DFT results

Calculations on the (111) facet of TiFeIr2 [#225] with r2SCAN yield a surface energy of 2.4 J/m2.
With r²SCAN+rVV10, we obtain for Zn2GeO4 [I-42d] (no spin) a volume of 12 Å³/atom. In experiments on Zn2GeO4 (R-3), the volume is 13.41 Å³/atom (diffraction).
Calculations on Na2O2 [P-62m] with HSE06 yield a theoretical band gap of 4.0 eV.
Calculations on BaRuO3 [Pna21] with r²SCAN+U yield a theoretical least direct gap of 1.41 eV.
Calculations on ordered K0.5Li0.5InS2 [#121] (face: (0 0 1)) with r²SCAN+rVV10 (remark: with most of the surface rearranged) yield a mean surface energy of the equilibrium shape of 0.32 J/m², a share of the equilibrium shape on its main form of face of 61 %, a flatness of the equilibrium shape of 1, an elongation of the equilibrium shape of 1.03, a sphericity of the equilibrium shape of 0.85 and a formation energy of a 5 nm particle of -0.945 eV per atom.
Calculations on the (100) surface of rock-salt MgS [Fm-3m] with r²SCAN+rVV10 yield a surface energy of 0.6 J/m2.
Calculations on rock-salt LuN with r²SCAN+rVV10 yield a density of 11.92 g/cm³, an energy above competing phases of -754 meV/atom and a cohesive energy of 6.85 eV/atom. Experiment gives it a density of 11.59 g/cm³ (cubic, theoretical).
With r²SCAN+rVV10, we obtain for the (3-1-21) facet of PtTe6 [#148] a work function of 5.0 eV.
With r2SCAN, we obtain for LiThCu4 [#186] a formation energy of -0.1 eV/atom.
Calculations on CdGe2I2Br4 [#164] with r²SCAN+D4 yield a volume of 32 Å³/atom.
Calculations on the (001) facet of (C3AsN3BrF7)(C3AsN3F8)3 [#1] with r²SCAN+rVV10 yield a surface energy of 0.1 J/m2.
With r2SCAN, we obtain for Ni2Pd4Pt3 [#65] a shear modulus of 79 GPa and a Young's modulus of 212 GPa.
Calculations on CuIn15WSi7O40 [Pm] with r²SCANh yield a theoretical band gap with spin-orbit coupling of 1.29 eV, a density of 5.08 g/cm³ and an energy above competing phases of 97 meV/atom.
Calculations on CuVMo2N4 [#187] with r2SCAN yield a volume of 10 Å³/atom.
With r2SCAN, we obtain for the (313) facet of CaNd2Os3Si9 [#42] a surface energy of 1.5 J/m2.
Calculations on CoIr2Zn [#187] with r2SCAN yield a density of 15.83 g/cm³, an energy above competing phases of 13 meV/atom, a cohesive energy of 5.22 eV/atom and a states at Fermi level of 0.40 per eV per atom.
Calculations on InSbSe [#156] with r²SCAN+rVV10 yield a formation energy of -0.4 eV/atom.
Calculations on Ga3Al8IrO18 [#11] with HSE06 yield a magnetic moment of 0.0 μB/atom.
With r2SCAN, we obtain for the (110) surface of spinel CdCr2Se4 [Fd-3m] (remark: may be polar) a surface energy of 0.8 J/m2.
With r²SCAN+U, scaled to measurement, we obtain for Zn2SCl2 [#119] an energy of Mn²⁺'s emission from r2SCAN+U of 2.36 eV.
With PBE0, we obtain for Ca15Eu(O2)16 [#139] a theoretical band gap of 2.9 eV.
Calculations on Na2CuSbTe3 [P213] with r²SCAN+rVV10 yield a bulk modulus of 25 GPa.
With r2SCAN, we obtain for Ca2HfO4 [#91] a formation energy of -3.5 eV/atom.
Calculations on YSiTe3 [#2] with r2SCAN yield a bulk modulus of 14 GPa.
With r2SCAN, we obtain for the (100) facet of Co5Rh6Si [#123] a surface energy of 2.1 J/m2.
With r²SCAN+U, we obtain for FeSb2O4 [P42/mbc] a formation energy of -1.5 eV/atom.
Calculations on Hf2Co17 [R-3m] with r2SCAN yield a magnetic moment of 1.5 μB/atom.
With an estimate of Ce³⁺'s light (r²SCAN+U ΔSCF and a learned potential's force constants), we obtain for Sr6MgHf(BO3)6 [#148] an estimated Stokes shift of Ce³⁺ of 0.61 eV and an estimated width of each of Ce³⁺'s two emission bands at 300 K of 318 meV.
Calculations on Y2HfMo2Ge4 [P21/c] with r2SCAN yield a bulk modulus of 138 GPa.
Calculations on the (100) facet of Mn2Co3Al [#65] with r2SCAN yield a surface energy of 2.4 J/m2.
Calculations on CaNdNiTaO6 [P-1] with r²SCAN+U yield a lowest optical vibration at Γ of 83 cm⁻¹.
With r2SCAN, we obtain for Co2BeZn [#123] a magnetic moment of 0.6 μB/atom.